{"compound": "Z-phase TaCrN", "space_group": "#129", "system": "(100) in-plane biaxial strain of +1%, no out-of-plane cell relaxation", "method": "hybrid DFT (HSE06)", "softest optical mode frequency at q = 0 (negative if unstable) [cm^-1]": 111.4}
{"compound": "B2 ruthenium aluminide", "space_group": "#221", "method": "optB88-vdW", "density of states N(E) averaged over approximately EF ± 0.2 eV [states/eV per atom]": 0.815, "mean carrier speed at the Fermi energy [10⁵ m/s]": 5.466}
{"compound": "Ag₄BC", "space_group": "#123", "method": "hybrid DFT (HSE06)", "formation energy per atom [eV atom⁻¹]": 1.30}
{"compound": "Ag₂CuAsTe₄", "space_group": "#82", "system": "biaxial ε∥ = -1%, (110) plane", "method": "TM", "theoretical bandgap energy [eV]": 0.00}
{"compound": "BeCuSb", "space_group": "#166", "method": "DFT (r2SCAN)", "density of states N(E) averaged over approximately EF ± 0.2 eV [states/eV per atom]": 0.334}
{"compound": "In₂AlAs₂N", "space_group": "#44", "method": "DFT (r2SCAN)", "density of states N(E) averaged over approximately EF ± 0.2 eV [states/eV per atom]": 0.051}
{"compound": "BaCaZn₂In₂", "space_group": "#164", "method": "BEEF-vdW", "formation energy per atom [eV atom⁻¹]": -0.38}
{"compound": "Y₄NS₃", "space_group": "#139", "method": "BEEF-vdW", "theoretical bandgap energy [eV]": 0.00}
{"compound": "Ti₂Sn", "space_group": "#139", "method": "HISS", "density of states N(E) averaged over approximately EF ± 0.2 eV [states/eV per atom]": 0.808, "mean carrier speed at the Fermi energy [10⁵ m/s]": 2.241}
{"compound": "TaAl3", "space_group": "Pm-3m", "method": "DFT (PBEsol)", "average volume per atom [Å³ per atom]": 15.6, "expt.": "TaAl3 (I4/mmm): volume 15.75 Å³/atom (293 K, diffraction)"}
{"compound": "CuHg2GaSe4", "space_group": "I-4", "method": "DFT (PBEsol)", "polycrystalline shear modulus in the Voigt-Reuss-Hill approximation [GPa]": 20.68, "polycrystalline Young's modulus (Hill) [GPa]": 55.66, "elastic constant C11 [GPa]": 77.56, "elastic constant C12 [GPa]": 52.58, "elastic constant C13 [GPa]": 51.80, "elastic constant C33 [GPa]": 73.58}
{"compound": "NiCu₂Al", "space_group": "#123", "method": "DFT (PBEsol)", "remark": "without LO-TO splitting", "highest Γ-point phonon frequency [cm^-1]": 321}
{"compound": "HfV₂AlIn₃", "space_group": "#42", "method": "PET-OMat-S (machine-learned potential)", "aggregate shear-wave velocity VS [km s⁻¹]": 2.485, "θD from the mean sound velocity [K]": 310.2}
{"compound": "PtNiCu2", "space_group": "I4/mmm", "method": "DFT (r2SCAN)", "ρλ figure of merit for c-axis transport [10⁻¹⁶ Ω m²]": 9.939, "relative energy E_rel (reference: P4/mmm structure) [meV per atom]": 5.10}
{"compound": "VMoN", "space_group": "#129", "method": "DFT (PBEsol)", "softest optical mode frequency at q = 0 (negative if unstable) [cm^-1]": 152.6}
{"compound": "Co₃NiSi₂", "space_group": "#115", "method": "PET-OMat-S (machine-learned potential)", "highest Γ-point phonon frequency of the simulation cell [cm^-1]": 412.3}
{"compound": "SrZn₂TeO₆", "space_group": "#148", "method": "MACE-MPA-0+D3(BJ) (machine-learned potential)", "incompressibility [GPa]": 103}
{"compound": "Cs2SnCd2Te4", "space_group": "C2/m", "system": "on the lattice of Rb2SnCd2Te4", "method": "DFT (PBEsol)", "remark": "without LO-TO splitting", "highest Γ-point phonon frequency [cm^-1]": 164}
{"compound": "carbon disulfide (CS₂)", "space_group": "#167", "system": "under 2 GPa pressure", "method": "HSE06+D3(BJ)", "theoretical minimum direct energy gap [eV]": 3.380}
{"compound": "MgHg5Se4Te2", "space_group": "P3m1", "system": "+2% biaxial strain in the (0001) plane, other dimensions held", "method": "DFT (r2SCAN)", "average nearest-neighbour interatomic distance [Å]": 2.732, "shortest bond length from Te to its first coordination sphere [Å]": 2.822, "maximum distance from Te to its first-shell neighbors [Å]": 2.886}
{"compound": "CdBe₇S₅Se₃", "space_group": "#156", "method": "DFT (r2SCAN)", "remark": "without LO-TO splitting", "highest Γ-point phonon frequency [cm^-1]": 637}
{"compound": "MgAu₂Al", "space_group": "#194", "method": "BLYP", "average volume per atom [Å³ per atom]": 19.2}
{"compound": "Fe₃Ge", "space_group": "#225", "method": "DFT (LDA)", "density of states N(E) averaged over approximately EF ± 0.2 eV [states/eV per atom]": 0.862, "mean carrier speed at the Fermi energy [10⁵ m/s]": 2.482, "spin polarization near EF [%]": -22.66, "highest spin magnetic moment among all atomic sites [μ_B]": 2.514, "expt.": "Fe3Ge (Pm-3m): ordered moment 2.2 μB (for Fe, magnetization and Mossbauer spectroscopy)"}
{"compound": "Mn₂Fe₄AlIn₅", "space_group": "#139", "method": "HSE12", "remark": "doubtful: it relaxed to a cell whose proportions differ from the given one's by over 8%", "net magnetic moment μ [Bohr magnetons per atom]": 1.71}
{"compound": "LuScSe₂", "space_group": "#160", "method": "DFT (PBEsol)", "softest optical mode frequency at q = 0 (negative if unstable) [cm^-1]": 128.7, "phonon-limited basal-plane resistivity at 300 K [uOhm cm]": 37.79, "c-axis ρe-ph at 300 K [uOhm cm]": 64.63, "λ": 0.178, "electron MFP at 300 K [nm]": 9.517}
{"compound": "Zn₂C", "space_group": "#164", "method": "DFT (r2SCAN)", "basal-plane ρλ [10⁻¹⁶ Ω m²]": 9.700, "ρλ figure of merit for c-axis transport [10⁻¹⁶ Ω m²]": 12.34}
{"compound": "RhGaS", "space_group": "#31", "system": "+1% strain applied along the [010] axis", "method": "hybrid DFT (HSE06)", "theoretical bandgap energy [eV]": 0.85}
{"compound": "Na₂PdPtP₂S₈", "space_group": "#69", "method": "DFT (r2SCAN)", "harmonic average of the effective mass of holes over crystal directions [m_e]": 1.534, "highest Γ-point phonon frequency of the simulation cell [cm^-1]": 580.1, "ΔH_mix relative to NaPdPS₄ (I4/mcm) and NaPtPS₄ (I4/mcm) [meV per atom]": -0.333}
{"compound": "NbVMo", "space_group": "#156", "method": "r2SCAN+SOC", "density of states N(E) averaged over approximately EF ± 0.2 eV [states/eV per atom]": 1.060, "mean carrier speed at the Fermi energy [10⁵ m/s]": 4.104}
{"compound": "RhAs2", "space_group": "P21/c", "method": "PET-OMat-S (machine-learned potential)", "average volume per atom [Å³ per atom]": 17.9}
{"compound": "FeNi₂HgN", "space_group": "#123", "method": "DFT (r2SCAN)", "softest optical mode frequency at q = 0 (negative if unstable) [cm^-1]": 125.3}
{"compound": "LaIrAl₃", "space_group": "#107", "method": "N12", "average volume per atom [Å³ per atom]": 19.6}